DFT results

Nb5N6 (space group P63/mcm), -3% biaxial strain in the (0001) plane | GGA-PBEsol | V/N: 10.4 A^3/atom; vs observed: unstrained Nb5N6 (P63/mcm): volume 11.02 Å³/atom (diffraction)
Zn2CdMgO4 (space group P1) | r²SCAN | electron band mass: 0.24 m_e
hexagonal potassium bismuthide (space group P6_3/mmc) | GGA-PBE | ΔHf: -0.36 eV/atom; vs observed: formation enthalpy -226.4 kJ/mol
GaInNAs (space group Pmm2) | PET-OMat-S (machine-learned potential) | lowest zone-centre optic mode frequency (negative when imaginary): 85.88 cm⁻¹
HfTi2BaO6 (space group R32) | SevenNet-l3i5 (machine-learned potential) | lowest zone-centre optic mode frequency (negative when imaginary): -197.8 cm⁻¹
FeCoB2 (space group P21/m) | GGA-PBEsol | average DOS within approximately ±0.2 eV of the Fermi level: 0.480 states/eV per atom | maximum local spin moment: 0.818 μB
NbTiSr2O6 (space group P4/mmm) | GGA-PBEsol | average DOS within approximately ±0.2 eV of the Fermi level: 0.196 states/eV per atom | G_VRH: 105.9 GPa | modulus of elasticity (Hill average): 266.9 GPa | elastic stiffness constant C11: 374.4 GPa | elastic stiffness constant C12: 93.93 GPa | elastic stiffness constant C13: 92.47 GPa
In2AlGaN4 (space group P3m1), +1.6% uniaxial strain along [11-20], other dimensions held | GGA-PBEsol | orientationally averaged effective hole mass (harmonic average): 0.247 m_e | E_strained − E_unstrained: 2.479 meV per atom | uniaxial tensile stress (negative in compression): 3.949 GPa
sodium lanthanum titanate (space group Amm2), shear strain of +1.8% between the [010] and [001] directions | GGA-PBE | E_strained − E_unstrained: 0.277 meV per atom
strontium gallium tantalate (space group P4/mcc) | SevenNet-l3i5 (machine-learned potential) | ΔE vs. I4/m order: 25.28 meV per atom
Al2Sc3YN6 (space group C2), +2% biaxial strain parallel to (001), zero out-of-plane strain | GGA-PBEsol | electron band mass: 0.32 m_e
Hf3Si3N8 (space group P-6) | PET-OMat-S (machine-learned potential) (remark: without LO-TO splitting) | highest phonon wavenumber at q = 0 (without LO–TO splitting): 937 cm⁻¹
In2AlGa3N6 (space group P31m) | HSE06@PBE | calculated electronic band gap: 2.39 eV
ordered Sn0.5Si0.5O2 (space group P2_1), uniaxial [001] strain of +0.75% | GGA-PBE (remark: doubtful) | orientationally averaged effective hole mass (harmonic average): 4.554 m_e
TiSi3C4 (space group P3m1), uniaxial [11-20] strain of -1.5% | PET-OMAD-S (machine-learned potential) | E_strained − E_unstrained: 2.684 meV per atom | uniaxial tensile stress (negative in compression): -5.391 GPa
B2 GaRu (space group Pm-3m) | GGA-PBEsol | average DOS within approximately ±0.2 eV of the Fermi level: 0.879 states/eV per atom | average vF: 4.879 10⁵ m/s | G_VRH: 102.8 GPa | modulus of elasticity (Hill average): 268.6 GPa | elastic stiffness constant C11: 334.5 GPa | elastic stiffness constant C12: 179.2 GPa